Compound, Space group, System, Method, Volume [Å³ per atom], observed
MgBH₅, C2/c, -, SevenNet-l3i5 (machine-learned potential), 9.6, -
Sb2Se2Te, R3m, -, r²SCAN+D3(BJ), 28.8, volume = 28.79 Å³/atom (diffraction)
Ba₂LaAcO₄Cl₂, Amm2, -, GGA-PBEsol, 22.8, -
Sc₂FeAl₄Ge₂, I4/mmm, -, HISS, 16.7, -
TiMoPt₄, Pmmm, -, GGA-PBEsol, 14.9, -
ZrFeCo₄, F4̄3m, -1.2% biaxial strain in the (001) plane, EAM (force field), 12.4, -
BaIrIn₂, Cmcm, -1% biaxial strain in the (001) plane, GGA-PBEsol, 24.9, unstrained BaIrIn2 (Cmcm): volume = 25.71 Å³/atom (diffraction)
Ga₇AlAs₂Sb₆, Pm, -, GGA-PBEsol, 27.2, -
AgBC4N4, P-43m, -, r²SCAN+D4, 18.7, -
Cu₈Ag₃, C2/m, -, SevenNet-0 (machine-learned potential), 13.5, -
Ba₂TaPt₄Si₃, P4̄m2, -, HSE06, 19.9, -
HfTiCu, P4/nmm, -, r²SCAN, 16.8, -
AgCdSeF, P4/nmm, -, optB88-vdW, 18.2, -
Ba₂ZnAl, Imm2, -1.5% biaxial strain in the (100) plane, optB88-vdW, 32.6, -
CsKCd₂As₂, P3m1, -, PET-OMat-S+D3(BJ) (machine-learned potential), 34.9, -
Ti₂Ni₃, Cmcm, +3% uniaxial strain along [100], GGA-PBEsol, 12.6, -